We ran r2SCAN on Fe5CoP2 (space group C2) and found that its cell volume per atom is 11.3 Å3/atom.

We ran r2SCAN on lithium dimolybdate (space group C2, no. 5) and found that its cell volume per atom is 19.7 Å3/atom.

We ran PBE on silica (space group P61, no. 169) and found that its cell volume per atom is 17.2 Å3/atom. Experiment gives SiO2 (P3121) a volume of 12.58 Å³/atom (diffraction).

We ran PBE on LaFe2Ga2 (space group I4/mmm) and found that its cell volume per atom is 18.2 Å3/atom.

We ran PBE on Cs4TlMnS4 (space group I222, no. 23) and found that its cell volume per atom is 37.5 Å3/atom.

We ran r²SCAN+U on Rb2FeO4 (space group Pnma) and found that its cell volume per atom is 18.2 Å3/atom.

We ran r2SCAN on LuBe2 (space group Fd-3m, no. 227) and found that its cell volume per atom is 14.1 Å3/atom.

When sodium chloride (space group P42/mnm, no. 136) is calculated with PBE, the cell volume per atom is 31.9 Å3/atom. In experiments on NaCl (Fm-3m), the volume is 22.43 Å³/atom (298 K, diffraction).

When RbNaHg2Cl6 (space group Pmn21, no. 31) is calculated with r²SCAN+rVV10, the cell volume per atom is 25.5 Å3/atom.

We ran PBE on LuRu3B2 (space group P6/mmm, no. 191) and found that its cell volume per atom is 13.1 Å3/atom. When LuRu3B2 (P6/mmm) is measured, the volume is 12.88 Å³/atom (diffraction).

We ran r2SCAN on MoBi2 (space group I4/mcm, no. 140) and found that its cell volume per atom is 23.7 Å3/atom.

We ran r²SCANh on ilmenite-type calcium stannate and found that its cell volume per atom is 13.3 Å3/atom. Experiment gives CaSnO3 (R-3) a volume of 13.29 Å³/atom (diffraction).

When NaMn4P3 (space group P4/mmm, no. 123) is calculated with r2SCAN, the cell volume per atom is 18.5 Å3/atom.

We ran r²SCAN+rVV10 on Li2C6(CO3) (space group P321, no. 150) and found that its cell volume per atom is 9.1 Å3/atom.

When RbNaCo2O4 (space group I-4, no. 82) is calculated with r2SCAN, the cell volume per atom is 14.4 Å3/atom.

When Li3MgNi4O8 (space group R-3m, no. 166) is calculated with r2SCAN, the cell volume per atom is 8.6 Å3/atom.